First-principles data

rev-vdW-DF2 gives In3SbTe2 (Immm) a density of states within about 0.2 eV of the Fermi energy of 0.313 states/eV per atom.
r²SCAN+D3(BJ) gives Al7P2As4Sb (R3m) an atomic volume of 22.7 Å3/atom.
PET-OMat-S (machine-learned potential) gives NiCN2 (P-6m2) (at 4 GPa) a frequency of the highest optical mode at Γ in the computed cell of 2003 cm^-1.
HSE gives η-Mn3N2 (I4/mmm) (+1.5% biaxial strain in the (001) plane) a calculated band gap of 0.00 eV.
rSCAN gives BaSe2S (P-421m) (-3% uniaxial strain along [100]) an atomic volume of 27.9 Å3/atom.
HSE predicts that RbLiS (P4/nmm) has a calculated minimum direct band gap of 3.907 eV.
optB88-vdW gives ordered LiGaS0.5Te1.5 (C2) an orientationally averaged effective hole mass (harmonic average) of 0.395 m0.
DFT-LDA predicts that Cu2SnSeTe2 (Cmc21) (remark: doubtful: it includes the strain energy of another functional's geometry) has a formation enthalpy of -0.10 eV/atom.
HSE06+D3 predicts that P (R-3m) (at 6 GPa) has an atomic volume of 18.8 Å3/atom. As measured, P (Cmce) at ambient pressure has a volume of 19.03 Å³/atom (293 K, diffraction).
r²SCAN predicts that Li3Tl (Fm-3m) (at 3 GPa) has a density of states within about 0.2 eV of the Fermi energy of 0.341 states/eV per atom and a mean Fermi velocity ⟨v_F⟩ of 9.491 10⁵ m/s.
AM05 predicts that Ni3In2Au (P6/mmm) has a formation enthalpy of -0.04 eV/atom.
HSE predicts that Ni2CuAl (I4/mmm) (+1% biaxial strain in the (001) plane, other dimensions held) has a lowest ω_opt(Γ) (< 0 if imaginary) of 187.6 cm^-1.
MACE-MPA-0 (machine-learned potential) predicts that Cs2TlVSe4 (I-42m) (at 0.5 GPa) has an atomic volume of 35.7 Å3/atom.
HSE predicts that PbB2HfS6 (R-3) has a density of 4.506 g/cm³, a mean NN distance of 2.003 angstrom, a unit-cell parameter a of 6.140 angstrom, a lattice parameter c of 20.31 angstrom and a mean first-shell distance at the S site of 1.813 angstrom.
MACE-MPA-0+D3(BJ) (machine-learned potential) predicts that AgZn2I5 (P1) has a formation enthalpy of -0.72 eV/atom.
DFT-LDA predicts that Pb2Zn3S3Se2 (R3m) has a calculated band gap of 0.49 eV.
BEEF-vdW gives CrS (P63/mmc) (on the lattice of CrSe) (remark: without LO-TO splitting) a maximum zone-center phonon frequency (no LO-TO splitting) of 224 cm^-1.
PET-OMat-S+D3(BJ) (machine-learned potential) predicts that Hg3Se2Te (C2) has a bulk modulus B_0 of 29 GPa.
PET-OMAD-S (machine-learned potential) gives MgScRhSn (F-43m) a G_Hill of 21.11 GPa, a Young's modulus E in the Hill approximation of 59.11 GPa, a second-order elastic constant C11 of 106.9 GPa, a second-order elastic constant C12 of 94.38 GPa, a second-order elastic constant C44 of 44.60 GPa and a ν_H of 0.400.
HSE predicts that LiAgSe (P63/mmc) has a density of 5.512 g/cm³, a mean NN distance of 2.750 angstrom, a unit-cell parameter a of 4.474 angstrom, a lattice parameter c of 6.735 angstrom and a mean bond length between the Li site and its 12 nearest neighbours of 3.083 angstrom.
r²SCAN predicts that BaRu2SiP (I4mm) has a ρλ product along [001] of 15.30 10⁻¹⁶ Ω m².
MACE-MPA-0 (machine-learned potential) predicts that Y3LuGa2B2 (Cm) has a formation enthalpy of -0.32 eV/atom.
r²SCAN predicts that In5Al2Sb7 (I-4m2) has a density of 5.250 g/cm³, a mean NN distance of 2.772 angstrom, a unit-cell parameter a of 4.555 angstrom, a lattice parameter c of 45.13 angstrom and a mean bond length between the Al site and its 4 nearest neighbours of 2.707 angstrom.
HSE predicts that ScNi4Al (Cmmm) (remark: without LO-TO splitting) has a maximum zone-center phonon frequency (no LO-TO splitting) of 442 cm^-1.